First-principles data

Crystal; Space group; Case; Method; Result; expt.
intermetallic LaIrZn; #62; -; r²SCAN; "density 10.60 g/cm³; energy above competing phases 7 meV/atom; cohesive energy 4.84 eV/atom; states at Fermi level 0.48 per eV per atom"; -
sodium barium calcium hydride (NaBa2CaH7); #1; -; r²SCAN; formation energy -0.5 eV/atom; -
B1 RbF; -; start: r²SCAN; GW (G0W0@r2SCAN); computed band gap 9.9 eV; optical gap = 9.5 eV (lowest absorption peak)
Na2Lu8Au9; I4/mmm; (001) surface; r2SCAN+rVV10; surface energy 0.3 J/m2; -
iridium gold boride (Ir3Au2B2); #115; -; r²SCAN; volume 13 Å³/atom; -
zinc-blende BePo; -; -; HSE; "computed least direct gap 2.53 eV; density 7.25 g/cm³; energy above competing phases -152 meV/atom"; density = 7.3 g/cm³ (sphalerite)
Bi2Br3Cl3; P3; -; HSE06+D3; "computed least direct gap 4.26 eV; density 5.58 g/cm³; energy above competing phases 20 meV/atom"; -
titanium tantalum boride (TiTa3B4); #38; -; r²SCAN; "density 11.92 g/cm³; energy above competing phases -14 meV/atom; cohesive energy 7.58 eV/atom; states at Fermi level 0.23 per eV per atom"; -
HO–Si–CH2–Si–Cl dimer under −1% strain; -; -; VASP (PBE, initial state); Si 2p shift of the right atom 0.88 eV; -
−1%-strained NaF(001) with adsorbed N2; -; -; VASP (PBE-D3); binding energy 0.0794 eV; -
SiO2: α-quartz with 1 N and 2 Si added, and 1 O removed, in charge state −1, structure 263fb5; -; -; our DFT code (PBEsol); energy from the start -1.58 eV; -
ZnRh2Te2; P3m1; -; r²SCAN; volume 21 Å³/atom; -
lithium oxide (LiO); #225; -; GGA-PBE; magnetic moment 0.5 μB/atom; -
Sc2CCl2; R-3m; -; r2SCAN+rVV10; barrier to sliding 1.03 meV/Å²; -
intermetallic Sc3Mg2Hf2Al13; #123; -; r²SCAN; formation energy -0.4 eV/atom; -
GaSb–AlSb alloy (38% AlSb) doped with Zn to 10^19.9 cm⁻³ and grown at 500 °C at anion share 0.55; -; -; VASP (PBEsol); "log10 of the holes per cm³ 19.90; log10 of the compensating charge per cm³ 13.48; log10 of the solubility per cm³ 20.45; supersaturation -0.257 eV"; -